Computed values

formula	space group	case	experiment	functional	result
SnCdAg2Se2S2	C2	-	-	r²SCAN+rVV10	computed minimum vertical gap between the valence and conduction bands 0.40 eV
AlSiCN	Pmn21	-	-	HSE06+D3	computed minimum vertical gap between the valence and conduction bands 4.85 eV; mass density 3.33 g/cc; energy above the convex hull of competing phases 50 meV per atom
Ag2SiSeS2	Cmc21	-	-	r²SCAN+rVV10	computed minimum vertical gap between the valence and conduction bands 1.71 eV
MnAs2Se4	R-3m	-	-	HSE06	computed minimum vertical gap between the valence and conduction bands 1.28 eV
wurtzite HgTe	P63mc	-	HgTe (F-43m): band gap = 0 eV (a semimetal, at an unstated temperature); HgTe (phase not stated): band gap = 0.0 eV (zero-gap material); HgTe (zincblende, F-43m): density = 8.12 g/cm³ (300 K)	HSE06+D3	computed minimum vertical gap between the valence and conduction bands 0.09 eV; computed E_gap with SO coupling 0.00 eV; mass density 8.14 g/cc; energy above the convex hull of competing phases 8 meV per atom
LaSr2SbO6	P21/c	-	-	HSE06	computed minimum vertical gap between the valence and conduction bands 5.72 eV
SnBeSb2	I-42d	spin polarisation off	-	r²SCAN+rVV10	computed minimum vertical gap between the valence and conduction bands 0.45 eV
FeVMoO7	P-1	-	-	r²SCAN+U	computed minimum vertical gap between the valence and conduction bands 2.74 eV
ZnSiN2	Pmc21	-	-	HSE06	computed minimum vertical gap between the valence and conduction bands 4.23 eV; mass density 4.91 g/cc; energy above the convex hull of competing phases 55 meV per atom
AgAlSnS4	P4322	-	-	r²SCANh	computed minimum vertical gap between the valence and conduction bands 1.91 eV; computed E_gap with SO coupling 1.89 eV; mass density 4.41 g/cc; energy above the convex hull of competing phases 20 meV per atom
CdCa2P2	Cmc21	-	optical gap = 1.98 eV (at an unstated temperature, by optical measurements)	HSE06	computed minimum vertical gap between the valence and conduction bands 2.11 eV; computed E_gap with SO coupling 1.97 eV
CrSnP2O8	P21/m	-	-	r²SCAN+U	computed minimum vertical gap between the valence and conduction bands 0.62 eV
Hg3TeI4	I-4m2	-	-	HSE06	computed minimum vertical gap between the valence and conduction bands 1.41 eV; computed E_gap with SO coupling 1.11 eV
In3AuO6	P-1	-	-	HSE06	computed minimum vertical gap between the valence and conduction bands 2.99 eV; computed E_gap with SO coupling 2.62 eV; mass density 8.62 g/cc; energy above the convex hull of competing phases 52 meV per atom
Cu2SiS3	Cmc21	-	Cu2SiS3 (Cc): band gap = 2.56 eV (powder)	HSE06	computed minimum vertical gap between the valence and conduction bands 2.63 eV
GaMg2CuSe4	I-42m	-	-	HSE06	computed minimum vertical gap between the valence and conduction bands 2.21 eV
SbAsTe3	Pnma	-	-	HSE06	computed minimum vertical gap between the valence and conduction bands 0.80 eV; computed E_gap with SO coupling 0.55 eV
γ-GaSe	-	-	band gap = 2.0 eV, band gap = 2.1 eV (Photoluminescence); GaSe (hexagonal, layered): density = 5.03 g/cm³	HSE06+D3	computed minimum vertical gap between the valence and conduction bands 1.81 eV; computed E_gap with SO coupling 1.71 eV; mass density 5.21 g/cc; energy above the convex hull of competing phases -85 meV per atom
Al2GeO6H2	Pna21	-	-	r2SCAN	computed minimum vertical gap between the valence and conduction bands 4.77 eV
AlSr2O3Br	P4/nmm	-	-	HSE06	computed minimum vertical gap between the valence and conduction bands 5.78 eV; computed E_gap with SO coupling 5.18 eV
Ba3CaO4	Amm2	-	-	HSE06	computed minimum vertical gap between the valence and conduction bands 3.75 eV
Ca3SbBO3	P63/mmc	-	-	HSE06	computed minimum vertical gap between the valence and conduction bands 3.22 eV; computed E_gap with SO coupling 2.71 eV; mass density 3.42 g/cc; energy above the convex hull of competing phases -43 meV per atom
SnSrS3	Pnma	-	-	HSE06	computed minimum vertical gap between the valence and conduction bands 1.93 eV; computed E_gap with SO coupling 1.61 eV
ordered Ra2Sn0.5Si0.5S4	Pmc21	-	-	HSE06	computed minimum vertical gap between the valence and conduction bands 3.44 eV